First-principles data

HSE06 gives RbSnSb (space group P3m1) a calculated smallest direct gap of 0.537 eV. r2SCAN gives tetragonal Hf2ZrRh (space group No. 123) (uniaxial [110] strain of -0.8%) a mean transverse strain of 0.298 %. MACE-MPA-0 (machine-learned potential) gives La3CuGe3 (space group Imm2) (-3% biaxial strain in the (001) plane, other dimensions held) (remark: without LO-TO splitting) a highest zone-center phonon of 228 cm-1. DD-r2SCANH predicts that PSeBr (space group R3m) has a calculated band gap of 1.25 eV. LDA predicts that hexagonal GaAlSe2 (space group No. 187) has a formation energy of -0.62 eV/atom. optPBE-vdW predicts that rhombohedral GeSi5C2 (space group No. 160) has a formation energy of 0.33 eV/atom. HSE06 gives orthorhombic BaCaBeSb2 (space group No. 36) ((100) plane strained biaxially by +1.6%, remaining dimensions unchanged) a calculated band gap of 0.72 eV. HISS predicts that cubic CrTe2 (space group No. 205) has a density of states within about 0.4 eV of the Fermi level of 0.293 states/eV per atom, a spin polarisation near the Fermi level of 98.47 % and a largest spin moment on one atom of 4.122 μB. PET-OMat-S (machine-learned potential) predicts that cubic MgIrSb (space group No. 216) has a shear modulus (Hill average) of 46.54 GPa, a Young's modulus (Hill average) of 122.5 GPa, an elastic constant C11 of 164.0 GPa, an elastic constant C12 of 84.13 GPa, an elastic constant C44 of 51.54 GPa and a Poisson's ratio (Hill average) of 0.316. OFR2 predicts that orthorhombic LiCa2Mg3Au6 (space group No. 65) (remark: doubtful: the cell and its end members may not have kept one structure) has an energy of mixing from CaMgAu2 and LiMgAu2 in the P4/mmm structure of 19.56 meV/atom. MACE-MPA-0 (machine-learned potential) predicts that Ga3AlPSb3 (space group R3m) has a shear modulus (Hill average) of 26.54 GPa, a Young's modulus (Hill average) of 68.18 GPa, an elastic constant C11 of 93.06 GPa, an elastic constant C12 of 35.43 GPa, an elastic constant C13 of 28.09 GPa and an elastic constant C33 of 105.2 GPa. PBEsol predicts that monoclinic Ag2YBiTe4 (space group No. 10) has a volume of 28.0 Å³/atom. PBEsol gives BaSrPdAl (space group R3m) a formation energy of -0.44 eV/atom. r2SCAN predicts that sphalerite-type CdTe (+2.25% [001]/[110] shear strain) has an energy relative to the unstrained cell of 1.106 meV/atom and a shear stress of 0.446 GPa. PBEsol gives trigonal PbBe7S5Se3 (space group No. 156) (remark: doubtful: differences from other cells or methods may come from unequal k-meshes, smearings or other settings) a lowest optical phonon at the zone centre (negative if imaginary) of -34.94 cm⁻¹. r2SCAN+D4 gives monoclinic Cs5H3F2 (space group No. 12) (biaxial ε∥ = +2.4%, (001) plane) a calculated smallest direct gap of 3.270 eV. r2SCAN predicts that BeZn3Te4 (space group P-43m) (+3% biaxial strain in the (001) plane, other dimensions held) (remark: without LO-TO splitting) has a highest zone-center phonon of 370 cm-1. r2SCAN predicts that AuPd3In2 (space group Amm2) has a formation energy of -0.48 eV/atom. EAM (force field) gives TiAgAl2 (space group Fm-3m) (remark: without LO-TO splitting) a highest zone-center phonon of 225 cm-1. r2SCAN+D3(BJ)-ATM predicts that ScBiSe2Cl2 (space group Cm) has a volume of 28.0 Å³/atom. r2SCAN+rVV10 gives SnGeSeTe (space group P21/m) a mean distance from Ge to its 3 nearest neighbours of 2.677 Å. As measured, unstrained ZnSnO3 (R-3) has a band gap of 3.7 eV (powder, optical absorption). HISS predicts that ilmenite-type ZnSnO3 (space group No. 148) (uniaxial [0001] strain of +2.4%) has a calculated band gap of 4.65 eV. r2SCAN gives TaMoRu3Pt3 (space group P-6m2) a volume of 14.7 Å³/atom. HSE06 predicts that monoclinic CaMgLuWO6 (space group No. 8) has a formation energy of -2.69 eV/atom.